{"compound": "CaCuO2", "space_group": "Cmmm, No. 65", "system": "under biaxial strain of -3% in the (010) plane", "method": "GGA-PBEsol", "mean atomic volume [Å3/atom]": 11.0}
{"compound": "SrN6", "space_group": "P2_1/m, No. 11", "system": "under uniaxial strain of +0.5% in the [100] direction", "method": "PET-OMAD-S (machine-learned potential)", "mean atomic volume [Å3/atom]": 14.0}
{"compound": "HfAu5", "space_group": "Cmmm, No. 65", "method": "GGA-PBEsol", "mean atomic volume [Å3/atom]": 17.6}
{"compound": "Hf4GaS8", "space_group": "F-43m, No. 216", "method": "MS1", "mean atomic volume [Å3/atom]": 21.8}
{"compound": "Li2PbSnS2Se2", "space_group": "P2", "system": "+1.5% biaxial strain in the (001) plane", "method": "GGA-PBEsol", "mean atomic volume [Å3/atom]": 23.5}
{"compound": "monoclinic BaBiO3", "space_group": "C2/m", "lab value": "volume 16.35 Å³/atom (diffraction)", "method": "r²SCAN", "mean atomic volume [Å3/atom]": 16.6}
{"compound": "Zr3TiO8", "space_group": "I-42m", "method": "r²SCAN", "mean atomic volume [Å3/atom]": 11.1}
{"compound": "Fe6C3N2", "space_group": "R-3m", "method": "r²SCAN", "mean atomic volume [Å3/atom]": 9.1}
{"compound": "Cd4SeTeS2", "space_group": "Amm2, No. 38", "system": "under biaxial strain of +1.6% in the (100) plane", "method": "PET-OMat-S+D3(BJ) (machine-learned potential)", "mean atomic volume [Å3/atom]": 28.8}
{"compound": "HfFeRhTl", "space_group": "F-43m", "method": "DFT-LDA", "mean atomic volume [Å3/atom]": 15.4}
{"compound": "Al4N2AsSb", "space_group": "P3m1, No. 156", "system": "under 5 GPa pressure", "method": "PET-OMat-S (machine-learned potential)", "mean atomic volume [Å3/atom]": 15.3}
{"compound": "CoCu2Al3", "space_group": "P-3m1, No. 164", "method": "GGA-PBEsol", "mean atomic volume [Å3/atom]": 12.3}